formula & symmetry & system & method & remark & computed band gap [eV] & measured \\
\hline
SrCuNiP2 & I-4m2 & (100) surface, 12.0 Å film & rMS-RPBEl & - & 0.00 & - \\
Ti5NiGa4 & P4/mmm, no. 123 & - & HSE06 hybrid DFT & - & 0.00 & - \\
PbHg4Se5 & Imm2, no. 44 & (100)-oriented surface, 4.4 Å thick film & HISS & - & 2.58 & - \\
wurtzite-derived Mg2SbN3 & - & (110)-oriented surface, 10.2 Å thick film & HSE06 hybrid DFT & - & 2.36 & - \\
YPdAs & Pnma, no. 62 & (100)-oriented surface, 13.9 Å thick film & r2SCAN+D3(BJ)-ATM & - & 0.00 & - \\
Au2Ni3Sn2 & R-3m, no. 166 & - & HSE06 hybrid DFT & - & 0.00 & - \\
Mn3P & Cmcm, no. 63 & - & HSE06 hybrid DFT & not the ground state & 0.00 & Mn3P (I-4): band gap 0 eV (a metal, no gap) \\
CaBi2F8 & - & (100) film, about 8 Å thick (on the ordered crystal's own axes), with Br for the outermost F & r2SCAN meta-GGA & - & 0.00 & - \\
strontium pyrophosphate & C2/m, no. 12 & (110)-oriented surface, 5.7 Å thick film & HSE06 hybrid DFT & - & 5.24 & - \\
Ti2CuAl4 & R3m, no. 160 & (11-20)-oriented surface, 7.0 Å thick film & HSE12 & - & 0.00 & - \\
Ca5Au4In & P4/mmm, no. 123 & (110)-oriented surface, 10.1 Å thick film & DFT (PBEsol) & - & 0.00 & - \\
TaSi3Ge4 & P-43m, no. 215 & - & DFT (PBEsol) & - & 0.00 & - \\
Cd3HgS3Te & P1 & - & LC-ωPBE & - & 5.59 & - \\
tetragonal antiperovskite Li2HOCl & - & atomically thin sheet, layer count 5 & DFT-LDA & - & 0.00 & - \\
ytterbium(II) bromide & Pnnm, no. 58 & - & HSE06 hybrid DFT & doubtful: two programs disagree under PBEsol; 4f levels left out & 5.76 & - \\
CoRhF6 & R-3, no. 148 & - & r2SCAN meta-GGA & doubtful: the run may have ended in a false, metastable or unconverged electronic or spin state & 0.00 & - \\
LaPdAuGe2 & - & slab cut parallel to the (100) plane, film thickness ~9 Å, plane indexed on the ordered lattice, Cu replacing the outermost Au atoms & HSE06 hybrid DFT & - & 0.00 & - \\
CrCo3 & Pm-3m, no. 221 & - & vdW-DF2 & - & 0.00 & - \\
ZrTaC & C2/m, no. 12 & (110)-oriented surface, 9.1 Å thick film & AM05 & - & 0.00 & - \\
Co2Ni & - & slab cut parallel to the (001) plane, ~10 Å thick ({100} of the parent cubic lattice), outermost Co replaced by Ru & r2SCAN meta-GGA & - & 0.00 & - \\
Pb5SSe2Te2 & I4mm, no. 107 & (010)-oriented surface, 9.3 Å thick film & HSE06 hybrid DFT & - & 1.19 & - \\
platinum & - & (311)-oriented surface, 4.7 Å thick film & r2SCAN+SOC & - & 0.00 & bulk Pt (Fm-3m): band gap 0 eV (a metal, no gap) \\
CuNbO3 & R-3, no. 148 & - & GW (G₀W₀@HSE06) & - & 2.18 & CuNbO3 (phase not stated): band gap 2.0 eV (approximate) \\
Sn2Ge3Se2Te3 & R3m & (11-20) surface, 8.3 Å film & HISS & - & 1.19 & - \\